First-principles data

| compound | space group | system | theory | result | observed |
|---|---|---|---|---|---|
| InGa3PSb3 | Pmm2 | - | DFT (PBEsol) | E_f -0.12 eV atom⁻¹ | - |
| Re3Fe3Ga2 | Pmmm | - | MACE-MPA-0 (machine-learned potential) | arithmetic mean of the Voigt and Reuss shear moduli 61.29 GPa; aggregate Young's modulus Y (VRH) 167.9 GPa; isotropic Poisson ratio (VRH) 0.370; longitudinal wave velocity of the polycrystalline aggregate 4.767 km s⁻¹; polycrystalline shear wave velocity 2.165 km s⁻¹; Θ_D (elastic) 303.4 K | - |
| Zn3Hg5Se4Te4 | P3m1 | Cm site ordering, fraction of unlike pairs = 50% | DFT (PBEsol) | lowest q = 0 optical phonon frequency ν_opt (minus sign if imaginary) 20.26 cm-1 | - |
| Sm2Ir3PdSi4 | P-4m2 | - | HSEsol | volume per atom 16.6 Å³ per atom | - |
| YTaO4 | Cmc21 | - | DFT (PBEsol) | E_f -3.29 eV atom⁻¹ | YTaO4 (M' monoclinic, P2/c): formation enthalpy -3.571 eV/atom (powder, 298 K, oxide melt solution calorimetry with literature oxide enthalpies) |
| MnCo7 | Fm-3m | under biaxial strain of +2% in the (001) plane | PBEsol+DMFT | calculated bandgap energy 0.00 eV | - |
| gamma-Si3N4 | - | - | DFT (LDA) | calculated direct gap E_g,dir 3.300 eV | band gap 5.05 eV (γ, spinel, direct) |
| K4CuAgSbBi | Cm | uniaxially strained by +1.5% along [001] | PET-OMAD-S (machine-learned potential) | total energy per atom referenced to zero strain 0.403 meV/atom; axial stress under uniaxial loading (tensile positive) 0.260 GPa | - |